Computed values

- tetragonal Y-In-Al compound Y3In2Al (space group P4/mmm, no. 123): PBEsol bulk modulus 65 GPa
- monoclinic La3SbBiAs (space group C2/c, no. 15), at a pressure of 1 GPa: GAM volume 34.9 Å³ per atom
- Al5As3Bi2 (space group R3m): r²SCAN (remark: without LO-TO splitting) top optical phonon 371 cm⁻¹
- rhombohedral tantalum sulfide TaS2 (space group R-3m, no. 166), -2.4% biaxial strain in (0001), no Poisson relaxation: r2SCAN+rVV10 density of states within about 0.2 eV of the Fermi level 0.437 states/eV per atom, mean Fermi velocity 5.847 10⁵ m/s, energy relative to the unstrained cell 16.20 meV/atom, mean in-plane stress, positive in tension -5.631 GPa
- Ru2Al3 (space group I4/mmm), -4.5% biaxial strain in the (110) plane, other dimensions held: r²SCAN mean distance to the nearest neighbour 2.437 Å, shortest distance from Ru to its first shell of neighbours 2.413 Å, longest distance from Ru to its first shell of neighbours 3.010 Å
- monoclinic MgZn3S2Te2 (space group C2, no. 5), uniaxial [100] strain of -1.6%: PBEsol (remark: without LO-TO splitting) top optical phonon 351 cm⁻¹
- CdZn4S3Te2 (space group R3m), at 4 GPa: r2SCAN+rVV10+SOC calculated band gap 0.57 eV
- V2Sn (space group I4/mmm), -1% biaxial strain in the (100) plane: r²SCAN lowest optical phonon at the zone centre (negative if imaginary) 185.8 cm⁻¹
- orthorhombic Zr-In compound Zr3In (space group Pmmm, no. 47): HSE06 elastic Debye temperature 286.7 K
- rhombohedral cesium lithium bismuth bromide CsLi2BiBr6 (space group R-3, no. 148), -0.5% (10-10) biaxial strain: PBEsol+D3(BJ) calculated band gap 3.28 eV
- Cu2ZnBr4 (space group P-42m), at 4.5 GPa: HISS lowest optical phonon at the zone centre (negative if imaginary) 45.25 cm⁻¹
- CaSr2As2 (space group P-3m1): TASK hole mass (harmonic mean over directions) 0.489 m_e
- ZrSnS4 (space group P3m1), 1 + 1 superlattice: r2SCAN+rVV10 volume 23.1 Å³ per atom
- HfZrV2Ge2 (space group P4mm): HSE06 volume 16.5 Å³ per atom
- tetragonal Pt (space group I4/mmm, no. 139): PBEsol resistivity at 300 K 4.3 μΩ cm [measured: Pt (fcc, Fm-3m): resistivity = 9.83 μΩ cm (273 K)]
- tetragonal Ir-Pt compound IrPt3 (space group P4/mmm, no. 123): r²SCAN density 21.47 g/cm³, mean distance to the nearest neighbour 2.734 Å, lattice constant a 2.774 Å, lattice constant c 7.811 Å, mean distance from the Ir site to its 12 nearest neighbours 2.738 Å
- Mg3Pt2Au (space group P4/mmm), -0.75% biaxial strain in the (110) plane: HSE06 volume 16.0 Å³ per atom
- Si2Se2SO (space group C2): DD-r2SCANH calculated band gap 4.35 eV
- tetragonal SrHfO3, -1.5% (110) biaxial strain: LC-ωPBE calculated smallest direct gap 11.30 eV [measured: SrHfO3 (Pnma): band gap = 6.1 eV (film, spectroscopic ellipsometry)]
- tetragonal Zr-Nb-Ag compound Zr2NbAg (space group P4/mmm, no. 123): MACE-MPA-0 (machine-learned potential) (remark: without LO-TO splitting) top optical phonon 162 cm⁻¹
- tetragonal Ba-Al-Au-Zn compound BaAl2AuZn (space group I4mm, no. 107): HISS calculated band gap 0.00 eV
- orthorhombic Cu2GeS2Te (space group Imm2, no. 44): HSE06 calculated band gap 1.11 eV
- monoclinic K2GaBC2 (space group C2/m, no. 12): r2SCAN+D3(BJ) density of states within about 0.4 eV of the Fermi level 0.133 states/eV per atom, energy of mixing from KBC and KGaC in the P63/mmc structure 115.2 meV/atom
- tetragonal tungsten silicide WSi (space group P4/nmm, no. 129): WC volume 14.0 Å³ per atom